First-principles data

formula, space group, case, method, remark, result, measured
BaMnAs₂O₈, C2/m, "neutral As vacancy defect (VAs), 36-atom host supercell", HSE, not the ground state; doubtful, calculated widest band gap in the vicinity of the Fermi level 1.295 eV; calculated energy gap between occupied and unoccupied states 1.295 eV; total spin moment ms of the cell 8 μB; largest local magnetic moment (spin contribution) 3.050 μB, -
SnGe5SeTe5, P1, "Ga substituting for Sn, 1 in 4", r²SCAN, -, calculated widest band gap in the vicinity of the Fermi level 0.464 eV; calculated energy gap between occupied and unoccupied states 0.000 eV, -
InGa₂AlP₄, P3m1, "neutral Ga vacancy defect (VGa) (site 1 of 2), 32-atom host supercell", HSE12s, "doubtful: the moment doesn't fit the electron count, so bands are partly filled on this k-mesh", calculated widest band gap in the vicinity of the Fermi level 0.837 eV; calculated energy gap between occupied and unoccupied states 0.000 eV; total spin moment ms of the cell 2 μB; largest local magnetic moment (spin contribution) 0.259 μB, -
potassium triniobate, P2₁/m, -, HSE, -, calculated widest band gap in the vicinity of the Fermi level 4.124 eV; calculated energy gap between occupied and unoccupied states 4.124 eV, "KNb3O8 (Cmcm): optical gap = 3.06 eV (solid-state synthesis, photocatalyst powder)"
wolframite-type ScNbO4, P2/c, "As substituting for Sc, 1 in 4", HISS, -, calculated widest band gap in the vicinity of the Fermi level 4.101 eV; calculated energy gap between occupied and unoccupied states 4.101 eV, "ScNbO4 (P2/c): optical gap = 4.8 eV (from a fit with excitons, not a Tauc plot, at room temperature, by diffuse reflectance, on a powder)"
BiRhBr₆, -, 2D sheet, HSE, -, calculated widest band gap in the vicinity of the Fermi level 2.825 eV; calculated energy gap between occupied and unoccupied states 2.825 eV, -
lithium metasilicate, Cmc2₁, "neutral O vacancy defect (VO) (4-fold site), 36-atom host supercell", r²SCAN, -, calculated widest band gap in the vicinity of the Fermi level 4.652 eV; calculated energy gap between occupied and unoccupied states 4.652 eV, -
CsCaN3O6, R3, -, HISS+SOC, -, calculated widest band gap in the vicinity of the Fermi level 5.794 eV; calculated energy gap between occupied and unoccupied states 5.794 eV, -
InAlPSb, Pmc2₁, -, r²SCAN50, -, calculated widest band gap in the vicinity of the Fermi level 3.122 eV; calculated energy gap between occupied and unoccupied states 3.122 eV, -
ScIn₄GaN₆, P3, -, DFT-LDA, -, calculated widest band gap in the vicinity of the Fermi level 0.906 eV; calculated energy gap between occupied and unoccupied states 0.906 eV, -
ordered Mg₀.₂₅Hg₀.₇₅Te, R3m, "Cd substitutional on Hg (CdHg) (site 2 of 3), 16.7% Cd substitution", HISS, -, calculated widest band gap in the vicinity of the Fermi level 0.870 eV; calculated energy gap between occupied and unoccupied states 0.870 eV, -
ScGa₂Al₃N₆, P3m1, "neutral N vacancy defect (VN) (site 2 of 6), 36-atom host supercell", DD-r²SCANH, doubtful, calculated widest band gap in the vicinity of the Fermi level 1.655 eV, -